| crystal | space group | functional | volume [Å³ per atom] | measured |
|---|---|---|---|---|
| NaSr2PuO6 | P21/c, monoclinic | r²SCAN+U | 14.7 | - |
| B2 LuPd | - | DFT (r2SCAN) | 19.9 | volume 20.04 Å³/atom (diffraction) |
| CaPt3 | R-3m, rhombohedral | DFT (r2SCAN) | 18.4 | - |
| AuInAs2 | C2/m, monoclinic | DFT (r2SCAN) | 22.4 | - |
| Pu2HCl3 | C2/m, monoclinic | r²SCAN+U | 24.8 | - |
| Rb3LaF6 | C2/m, monoclinic | DFT (r2SCAN) | 22.7 | - |
| La4GaSbO | Cmcm, orthorhombic | r²SCAN+rVV10 | 28.3 | - |
| Rb6BaBr8 | Fm-3m | r²SCAN+rVV10 | 43.0 | - |
| C3H10Br3HgN | P21/c, monoclinic | r²SCAN+rVV10 | 13.7 | - |
| MgInGa6 | Pmm2, orthorhombic | DFT (r2SCAN) | 19.8 | - |
| C3H9HgI3S | P21/c, monoclinic | r²SCAN+rVV10 | 16.9 | - |
| CaRhGa3 | I4mm, tetragonal | DFT (r2SCAN) | 19.1 | - |
| LaLuCu2O2S2 | P4mm, tetragonal | DFT (r2SCAN) | 15.7 | - |
| Sc3Ni2Zn3 | P-62m, hexagonal | DFT (r2SCAN) | 16.5 | - |
| Ca2La3YTe6 | C2/m, monoclinic | r²SCAN+rVV10 | 32.1 | - |
| YSbTe | P4/nmm, tetragonal | r²SCAN+rVV10 | 27.9 | - |